First-principles data

crystal & symmetry & case & theory & remark & result & experimental value \\
\hline
hexagonal CrNbP & P$\bar{6}$2m & - & r²SCAN & doubtful: it includes the strain energy of another functional's geometry & E$_{form}$ -0.69 eV atom⁻¹ & - \\
SrMg2CrN4 & Pmn21 & - & SevenNet-0 (machine-learned potential) & - & mean atomic volume 14.0 Å³/atom & - \\
NiHfAs2 & P4/nmm & (100) surface, 7.6 Å film & HISS & - & DOS within ~0.2 eV of E$_F$ 0.423 states/eV per atom & - \\
MgCd5S6 & R3 & Sb substituting for S (site 4 of 4), 4.17% Sb & HSE06 & doubtful: the run may have ended in a false, metastable or unconverged electronic or spin state & theoretical max. energy gap near E$_F$ 1.316 eV; theoretical gap between the highest occupied and lowest unoccupied levels 0.000 eV & - \\
V18CuNi2P3 & P3 & - & r²SCAN & - & mean atomic volume 12.4 Å³/atom & - \\
tetragonal W$_2$Ta & I4/mmm & neutral tantalum-on-tungsten antisite defect, cell size N$_{atoms}$ = 27 & r²SCAN & - & average outward breathing displacement of the defect's nearest neighbours 0.020 Å; largest displacement of a host atom 0.020 Å & - \\
monoclinic Bi$_2$Y$_3$LaAsTe & C2/m & - & PBEsol & - & DOS within ~0.4 eV of E$_F$ 0.336 states/eV per atom; formation energy referenced to the P2/m phases of La$_4$Bi$_2$AsTe and Y$_4$Bi$_2$AsTe 23.75 meV per atom & - \\
tetragonal MgGeN$_2$ & I$\bar{4}$2d & - & DSH & - & theoretical max. energy gap near E$_F$ 4.626 eV; theoretical gap between the highest occupied and lowest unoccupied levels 4.626 eV & MgGeN2 (Pna21): band gap 4.28 eV (film, optical transmittance) \\
monoclinic Pd$_3$Pt$_4$Fe$_2$(001) slab & C2/m & 15.4 Å slab & r²SCAN & - & vacuum work function 4.73 eV & - \\
trigonal Ge$_3$Zr$_2$TiO$_9$ & P3 & tin dopant on a germanium site (site 2 of 3), 1 out of 9 & r²SCAN & - & substitutional energy -0.43 eV & - \\
tetragonal InScYN$_3$ & P4/nmm & - & r2SCAN0 & - & theoretical max. energy gap near E$_F$ 2.663 eV; theoretical gap between the highest occupied and lowest unoccupied levels 2.663 eV & - \\
Zr3TaSe8 & - & P substituting for Se (site 4 of 4) in a sheet, 12.5% P & HSE06 & - & DOS within ~0.4 eV of E$_F$ 0.073 states/eV per atom & - \\
orthorhombic CuB4O7 (copper tetraborate) & Cmcm & - & r2SCAN+D3(BJ)-ATM & - & largest single-site spin moment (m$_{max}$) 0.734 μB & - \\
Sr2Pd4PAs3 & P-4m2 & - & HSE06 & - & DOS within ~0.4 eV of E$_F$ 0.406 states/eV per atom & - \\
tetragonal W$_4$Nb$_5$ & I4/mmm & - & PBEsol & - & K$_0$ 237 GPa & - \\
Tl2MnSiSe4 & I-42m & (100) surface, 7.9 Å film & PBEsol+DMFT & not the ground state & largest screened d-shell local moment in the paramagnetic phase 4.813 μB; max. instantaneous d moment 4.832 μB & - \\
cubic Mg$_2$Ge & - & tin dopant on a magnesium site, 1 out of 32 & r2SCAN+SOC & - & substitutional energy 1.86 eV & - \\
tetragonal Hg$_2$SiS$_4$ & I$\bar{4}$2m & - & PBEsol & - & K$_0$ 35 GPa & - \\
Ag6BiAsO8 & R3 & - & r²SCAN & - & DOS within ~0.4 eV of E$_F$ 0.413 states/eV per atom; Hill shear modulus 8.34 GPa; polycrystalline Young's modulus (Hill) 24.13 GPa; Hill-averaged Poisson ratio 0.446; polycrystalline longitudinal sound velocity 3.334 km/s; transverse sound velocity v$_t$ of the polycrystalline aggregate 1.043 km/s & - \\
ScTaCo2Bi2 & Pmn21 & (100) surface, 8.6 Å film & HSE06 & - & theoretical E$_g$ 0.65 eV & - \\
Mg2YAs2 & P-3m1 & (0001) surface, 13.7 Å film & optB88-vdW & - & DOS within ~0.2 eV of E$_F$ 0.448 states/eV per atom & - \\
cubic WTa(110) slab & Fd$\bar{3}$m & 4.5 Å slab & HSE06 & doubtful: it includes the strain energy of another functional's geometry & surface energy σ 3.07 J/m^2 & - \\
Hf5MoRu4 & P4/mmm & - & BEEF-vdW & doubtful: it includes the strain energy of another functional's geometry & E$_{form}$ -0.66 eV atom⁻¹ & - \\
TiIr4Zn2Ga & P4/mmm & neutral Ti-on-Ir antisite, 32-atom cell & r²SCAN & - & DOS within ~0.4 eV of E$_F$ 0.274 states/eV per atom & - \\